We ran HSE06 on Rh4Pt5 [#139] and found that its density of states N(E) averaged over approximately EF ± 0.4 eV is 1.197 states/eV per atom. When tin substituting for gallium (Sn_Ga) (next to 6 Cr, 4 Ga and 4 Mn) in Cr3MnGa2 [#99] (sublattice concentration 1/8) is calculated with PET-MAD-S 1.6 (machine-learned potential), the energy of substitution is 1.37 eV. We ran r²SCAN on strontium substituting for calcium (Sr_Ca) in CaPtAs [#187] (with 25% strontium) and found that its lattice parameter a is 4.239 Å, its cell length c is 4.247 Å, its mean distance between the dopant and its 12 nearest neighbours is 3.253 Å and its relative variation of the volume per atom is 2.925 %. When the (001) facet of rhodium diarsenide [#14] (slab thickness = 5.6 Å) is calculated with MACE-MPA-0 (machine-learned potential), the surface energy is 0.89 J m-2. Experiment gives Zn2SiO4 (willemite, R-3) a band gap of 5.4 eV. We ran LDA on zinc orthosilicate [#122] and found that its calculated maximum bandgap in the neighbourhood of the Fermi energy is 2.772 eV and its calculated E_LUMO − E_HOMO is 2.772 eV. Experimentally, Sr3SiO (Pnma) has a band gap of 0.84 eV (powder, diffuse reflectance). When Sr3SiO [#62] is calculated with r²SCAN, the calculated maximum bandgap in the neighbourhood of the Fermi energy is 0.595 eV and the calculated E_LUMO − E_HOMO is 0.595 eV. We ran HSEsol on the (001) surface of Sr2Bi3 [Pnna] (6.6 Å film) and found that its calculated E_gap is 0.00 eV. We ran TM on the (100) facet of LaRhNiP2 [#129] (slab thickness = 12.2 Å) and found that its density of states N(E) averaged over approximately EF ± 0.2 eV is 0.402 states/eV per atom. When the (100) facet of LiCl2 [#2] (slab thickness = 7.0 Å) is calculated with BLYP+D3, the ionisation energy is 7.00 eV. We ran SCAN on gallium antimonate [#12] and found that its calculated E_gap is 2.16 eV. We ran r2SCAN+SOC on phosphorus substituting for antimony (P_Sb) (site 1 of 6) in In4GaAlSb6 [#25] (sublattice concentration 1/12) (remark: doubtful) and found that its energy of substitution is 0.10 eV. When the (11-20) facet of Zr3C2 [#166] (slab thickness = 6.6 Å) is calculated with PBEsol, the work function Φ is 3.12 eV. When the (001) facet of Ti5MnPt6 [#71] (slab thickness = 5.9 Å) is calculated with PBEsol+DMFT, the highest long-lived on-site d-electron moment in the paramagnetic (PM) phase is 3.255 μ_B and the max. d-shell μ_inst is 3.494 μ_B. When Cr2AuSe4 [#227] is calculated with PBEsol, the compression modulus is 87 GPa. We ran PBEsol on the (001) surface of Hf2CrN3 [I4/mmm] (19.7 Å film) and found that its work function Φ is 2.40 eV. We ran r2SCAN+rVV10 on a two-dimensional (2D) nanosheet of CaPb2O2Cl2 [#12] (2-layer-thick film) and found that its ionisation energy is 6.28 eV. When silver substituting for nickel (Ag_Ni) (10-fold site) in CoNi3GeSi3 [#25] (sublattice concentration 1/12) is calculated with r²SCAN, the lattice parameter a is 3.227 Å, the unit-cell parameter b is 6.254 Å, the cell length c is 4.727 Å, the mean distance between the dopant and its 10 nearest neighbours is 2.573 Å and the relative variation of the volume per atom is 2.553 %. When the (110) facet of Mg4MnPd5 [#123] (slab thickness = 6.4 Å) is calculated with HSE06 (remark: not the ground state; doubtful: it includes the strain energy of another functional's geometry), the surface energy is 1.20 J m-2. When neutral nitrogen at an interstitial site (N_i) in LaPdTl [#157] (periodic cell with 27 atoms) is calculated with PBEsol, the density of states N(E) averaged over approximately EF ± 0.4 eV is 0.637 states/eV per atom. When the (100) facet of Y4CoAg [#15] (slab thickness = 12.2 Å) is calculated with PBEsol, the surface energy is 1.19 J m-2. We ran r2SCAN+rVV10 on the (010) facet of double perovskite Y2CoMnO6 (slab thickness = 11.1 Å) and found that its magnetic moment per atom is 0.60 μB per atom. When Co3NiGe8 [#5] is calculated with PET-OMat-S (machine-learned potential), the compression modulus is 119 GPa. When antimony substituting for tellurium (Sb_Te) in LaYO2Te [#107] (sublattice concentration 1/5) is calculated with r²SCAN, the lattice parameter a is 4.014 Å, the cell length c is 13.00 Å, the mean distance between the dopant and its 22 nearest neighbours is 3.801 Å and the relative variation of the volume per atom is 0.686 %. We ran rev-vdW-DF2 on a two-dimensional (2D) nanosheet of CdSn5O6 [#6] (2-layer-thick film) (remark: doubtful) and found that its ionisation energy is 4.21 eV. When Ca4S3OCl4 [C2] is calculated with HSE06+D3, the calculated E_gap is 2.15 eV. When the (110) facet of HfTiMoCo [#216] (slab thickness = 6.6 Å) is calculated with PBEsol, the surface energy is 2.50 J m-2. We ran PBEsol on V15Al [Pm-3m] and found that its density of states N(E) averaged over approximately EF ± 0.4 eV is 1.412 states/eV per atom. When the (110) surface of Co2PdNi2 [I4/mmm] (5.4 Å film) is calculated with r²SCAN, the density of states N(E) averaged over approximately EF ± 0.2 eV is 1.069 states/eV per atom, the degree of spin polarisation around EF is -74.59 % and the largest single-site spin moment (m_max) is 2.219 μ_B. When zinc substituting for gold (Zn_Au) in TaFe4Au [#216] (sublattice concentration 1/4) is calculated with PBEsol, the density of states N(E) averaged over approximately EF ± 0.4 eV is 0.773 states/eV per atom, the degree of spin polarisation around EF is -15.88 %, the M_tot per cell is 24.44 μ_B and the largest single-site spin moment (m_max) is 1.730 μ_B. We ran N12 on Ag2CuSn2 [#69] and found that its density of states N(E) averaged over approximately EF ± 0.4 eV is 0.380 states/eV per atom. We ran r²SCAN on gold substituting for zinc (Au_Zn) (9-fold site) in Y2PtZn5 [#11] (sublattice concentration 1/20) and found that its density of states N(E) averaged over approximately EF ± 0.4 eV is 0.469 states/eV per atom. We ran PBEsol on Sr4Al5Ga [#38] and found that its density of states N(E) averaged over approximately EF ± 0.4 eV is 0.697 states/eV per atom, its Hill shear modulus is 23.07 GPa, its E_VRH is 57.20 GPa, its maximum phonon frequency at Γ (simulation cell) is 332.4 cm⁻¹, its ν_VRH is 0.240 and its longitudinal sound speed in the polycrystalline material is 4.602 km/s.